NiMnBaSbAs (C2221) was studied in DFT (LDA) (remark: doubtful: it includes the strain energy of another functional's geometry), where its energy of mixing from BaMnNiAs2 and BaMnNiSb2 in the I-4m2 structure equals 10.29 meV/atom.

Within Hartree-Fock, MgSr7Si4 (P-43m) (remark: doubtful: it includes the strain energy of another functional's geometry) is found to have an energy of mixing from Mg2Si and Sr2Si in the Fm-3m structure of 69.59 meV/atom.

BiHgOTe (Cmme) (under 1.5 GPa) was studied in DFT (r2SCAN), where its lattice constant a equals 5.783 Å, its lattice constant b equals 5.718 Å, its lattice constant c equals 11.27 Å, its density equals 9.860 g/cm³, its mean distance to the nearest neighbour equals 2.656 Å and its mean distance from the Hg site to its 6 nearest neighbours equals 2.929 Å.

Within r2SCAN+SOC, GaCu2TiLa (I-4m2) (keeping the LaTiIr2Ga lattice) is found to have a density of states within about 0.2 eV of the Fermi level of 0.867 states/eV per atom.

PtLa2Ge3 (Imm2) was studied in TM, where its density of states within about 0.2 eV of the Fermi level equals 0.481 states/eV per atom.

AlGaTe3 (Cmc21) was studied in r2SCAN+D3(BJ), where its hole mass (harmonic mean over directions) equals 0.549 m_e and its highest zone-centre vibration of the computed cell equals 286.8 cm⁻¹.

Pt2Nb2Ca (I4/mmm) was studied in DFT (PBEsol), where its energy of formation equals -0.4 eV/atom.

Within vdW-DF-cx, K4IBrCl2F4 (Amm2) is found to have a mean electron mass of 1.43 m_e.

Within DFT (r2SCAN), L21 GaMnCo2 (ε_biax = -2% in the (111) plane) is found to have a volume of 11 Å³/atom.

Sr2PbO4-type SnCd2O4 (ε_biax = -2.4% in the (100) plane) was studied in hybrid DFT (HSE06), where its lowest optical phonon at the zone centre (negative if imaginary) equals 77.71 cm⁻¹.

CdHg2ZnTe4 (P-4m2) was studied in DFT (PBEsol) (remark: without LO-TO splitting), where its top optical phonon equals 172 cm-1.

Within DFT (PBEsol), AgAl (I41/amd) is found to have a volume of 16 Å³/atom. As measured, AgAl (R-3m) has a volume of 17.18 Å³/atom (diffraction).

NbAlO4 (I-4m2) (ε_biax = -1% in the (001) plane) was studied in DFT (r2SCAN), where its volume equals 11 Å³/atom.

ordered SnSe0.6Te0.4 (Immm) was studied in DFT (r2SCAN), where its lowest optical phonon at the zone centre (negative if imaginary) equals -72.19 cm⁻¹.

Within DFT (LDA), AlNiRuTi (F-43m) is found to have a density of states within about 0.2 eV of the Fermi level of 0.719 states/eV per atom and a mean Fermi velocity of 3.362 10⁵ m/s.

Ni3NbSi4 (R3) was studied in DFT (PBEsol), where its elastic constant C33 equals 285.8 GPa, its elastic constant C44 equals 59.75 GPa, its Poisson's ratio (Hill average) equals 0.345, its longitudinal speed of sound in a polycrystal equals 6.362 km/s, its transverse speed of sound in a polycrystal equals 3.095 km/s and its elastic Debye temperature equals 446.2 K.